At the LDA level, Mg/Si co-substituted Al0.67Sc0.33N in the layered hexagonal phase, kept flat, with cation-site fractions of 2.08% and 2.08%, respectively (stress-free, Al30Sc16SiMgN48 SQS supercell, one configuration) (remark: not checked against measurements) shows an a-axis lattice parameter of 3.412 angstrom and a cell length c of 4.222 angstrom.
At the r²SCAN level, layered hexagonal (held flat) AlN with Ca on 16.7% of the cation sites and Zr on 16.7% of the cation sites (clamped to the wurtzite phase's (0001) plane at -2% biaxial strain, one quasi-random Al32Ca8Zr8N48 cell) (remark: not checked against measurements) shows an a-axis lattice parameter of 3.244 angstrom and a cell length c of 4.928 angstrom.
At the r2SCAN+rVV10 level, rutile-type TiO2 with 2 substitutional Al on the Ti sublattice and 1 vacancy on the O sublattice per 8-formula-unit cell (min-energy config. found, (101) film, 50% of full strain to IrO2 lattice, SG P1, ideal rutile axes) (remark: not checked against measurements; the film keeps a shear from its dopants' order) shows a cell length a of 4.561 angstrom, a lattice constant b of 4.504 angstrom and a unit-cell dimension c of 2.956 angstrom.
At the r2SCAN+rVV10 level, layered hexagonal (held flat) GaN with Zn on 8.33% of the cation sites and Sn on 8.33% of the cation sites (stress-free, one quasi-random Ga40Zn4Sn4N48 cell) (remark: not checked against measurements) shows an a-axis lattice parameter of 3.334 angstrom and a cell length c of 4.752 angstrom.
According to GGA-PBEsol, silicon carbide in P6_3mc, #186 (6H in Ramsdell notation) has an a-axis length of 3.081 angstrom and a cell length c of 15.115 angstrom.
At the GGA-PBEsol level, Ba4Hf3O10 in the Ruddlesden-Popper structure ((001) film, in-plane biaxial strain of +2%, space group No. 64 (Cmce), axes of the ideal parent RP cell, a ≤ b) (remark: not checked against measurements; functionals give different space groups) shows a cell length a of 4.241 angstrom, a lattice constant b of 4.241 angstrom, a unit-cell dimension c of 29.592 angstrom, a cell volume divided by the number of formula units of 266.10 Å³ and an average cation–anion–cation bond angle between linked octahedra of 176.6 degrees.
According to GGA-PBEsol, perovskite-phase SrTiO3 with Ca occupying 4 of the Sr sites in 8 formula units (one quasi-random supercell, film orientation: (111), biaxial strain: +2%, space group: P1, pseudocubic axes: a ≤ b ≤ c) (remark: not checked against measurements) has a cell length a of 3.877 angstrom, a lattice constant b of 3.896 angstrom, a unit-cell dimension c of 3.932 angstrom and a cell volume divided by the number of formula units of 59.33 Å³.
At the r2SCAN+rVV10 level, rock salt-type AlN:Sr,Hf (8.33% Sr, 8.33% Hf, relative to all cations) (stress-free, Al40Sr4Hf4N48 SQS supercell, one configuration) (remark: not checked against measurements) shows an a-axis lattice parameter of 4.234 angstrom.
At the RPBE level, zirconium in P6_3/mmc, #194 shows an a-axis length of 3.262 angstrom and a cell length c of 5.205 angstrom.
At the r2SCAN+rVV10 level, flat-held layered hexagonal Zn0.67Mg0.33O containing S substituents on 4.17% of anion sites (stress-free, Zn32Mg16O46S2 SQS supercell, one configuration) (remark: not checked against measurements) shows an a-axis lattice parameter of 3.455 angstrom and a cell length c of 4.418 angstrom.
At the HSE level, polar Pca2₁ Hf0.5Zr0.5O2 with cation-site fractions of 6.25% Ba and 12.5% Nb (stress-free, Hf13Zr13Nb4Ba2O64 SQS supercell, one configuration) (remark: not checked against measurements) shows an a-axis lattice parameter of 5.309 angstrom, a b of 5.086 angstrom and a cell length c of 5.102 angstrom.
According to LDA, polar orthorhombic (Pca21) Hf0.5Zr0.5O2 with Ba on 6.25% of the cation sites and W on 6.25% of the cation sites (stress-free, one quasi-random Hf14Zr14Ba2W2O64 cell) (remark: not checked against measurements) has an a-axis lattice parameter of 5.222 angstrom, a b of 5.053 angstrom and a cell length c of 5.070 angstrom.
According to LDA, In-substituted perovskite CaTiO3 (1 In_Ti + 1 H_i per 8 f.u.) (lowest-energy config. found, stress = 0, SG P1, pseudocubic a ≤ b ≤ c) (remark: not checked against measurements) has a cell length a of 3.791 angstrom, a lattice constant b of 3.811 angstrom, a unit-cell dimension c of 3.813 angstrom, a cell volume divided by the number of formula units of 55.08 Å³, an average cation–anion–cation bond angle between linked octahedra of 150.4 degrees and a max. cell-angle deviation from 90° of 1.8 degrees.
According to LDA, N,H-codoped polar orthorhombic ZrO2 (Pca2_1) with N on 1.56% and H on 1.56% of the anion sites (Zr32O62NH supercell, cell shape and volume relaxed to zero stress) (remark: not checked against measurements) has an a-axis lattice parameter of 5.210 angstrom, a b of 5.017 angstrom and a cell length c of 5.038 angstrom.
At the GGA-PBEsol level, gallium antimonide in F-43m, #216 (at a constant hydrostatic tensile stress of 2 GPa) shows an a-axis length of 6.200 angstrom. In experiments on GaSb (cubic, F-43m) at ambient pressure, a = 6.09 Å (single crystal).
At the r²SCAN level, ReCoB in Pnma (remark: the lattice has imaginary phonons at 295 K in one or more functionals) shows an a-axis length of 5.5994 angstrom, a lattice constant b of 3.2407 angstrom and a cell length c of 6.4661 angstrom. Measurements on it find a = 5.648, b = 3.221, c = 6.554 Å (diffraction, on the paper's own axes).
At the GGA-PBEsol level, rock salt-type GaN:Li,Nb (16.7% Li, 16.7% Nb, relative to all cations) (stress-free, Ga32Li8Nb8N48 SQS supercell, one configuration) (remark: not checked against measurements) shows an a-axis lattice parameter of 4.274 angstrom.
At the GGA-PBEsol level, SrHfO3 perovskite with 2 Bi on Sr sites and 1 strontium vacancy per 8 f.u. (most stable configuration found, stress-free, Pm symmetry, pseudocubic setting (a ≤ b ≤ c)) (remark: not checked against measurements) shows a cell length a of 4.059 angstrom, a lattice constant b of 4.060 angstrom, a unit-cell dimension c of 4.080 angstrom, a cell volume divided by the number of formula units of 67.23 Å³, an average cation–anion–cation bond angle between linked octahedra of 155.2 degrees and a max. cell-angle deviation from 90° of 0.3 degrees.
According to r2SCAN+rVV10, rock salt AlN with P on 2.08% of the anion sites (stress-free, Al48PN47 cell) (remark: not checked against measurements) has an a-axis lattice parameter of 4.061 angstrom.
At the LDA level, zinc-blende Al0.67Sc0.33N co-doped with 4.17% Si on the cation sublattice and 4.17% C on the anion sublattice (stress-free, Al30Sc16Si2C2N46 SQS supercell, one configuration) (remark: not checked against measurements) shows an a-axis lattice parameter of 4.495 angstrom.
At the GGA-PBEsol level, Sb-substituted TiO2 (rutile phase, 4 Sb replacing Ti, 1 Ti vacancy, 16 f.u. cell) (lowest-energy configuration found, zero stress, space group C2/m, axes of the ideal rutile cell with a ≤ b) (remark: not checked against measurements; the rutile cell can't hold a distortion that may lower it) shows a cell length a of 4.638 angstrom, a lattice constant b of 4.642 angstrom, a unit-cell dimension c of 2.986 angstrom, a cell volume divided by the number of formula units of 32.14 Å³ and a max. cell-angle deviation from 90° of 0.7 degrees.
At the r2SCAN+rVV10 level, layered hexagonal (held flat) GaN with Ca on 16.7% of the cation sites and Zr on 16.7% of the cation sites (clamped to the wurtzite phase's (0001) plane at -2% biaxial strain, one quasi-random Ga32Ca8Zr8N48 cell) (remark: not checked against measurements) shows an a-axis lattice parameter of 3.288 angstrom and a cell length c of 5.413 angstrom.
At the r2SCAN+rVV10 level, wurtzite ZnO alloyed with Cd at 25% of the cation sites ((0001) layer biaxially strained by 0%, one Zn36Cd12O48 quasirandom cell, no configurational averaging) (remark: not checked against measurements) shows an a-axis lattice parameter of 3.319 angstrom and a cell length c of 5.303 angstrom.
At the LDA level, the perovskite polymorph of NaTaO3 ((110) film at +2% biaxial strain, space group Pna21, pseudocubic axes a ≤ b) (remark: not checked against measurements) shows a cell length a of 3.856 angstrom, a lattice constant b of 3.856 angstrom, a unit-cell dimension c of 3.923 angstrom, a cell volume divided by the number of formula units of 58.30 Å³, an average cation–anion–cation bond angle between linked octahedra of 157.1 degrees and a max. cell-angle deviation from 90° of 2.0 degrees.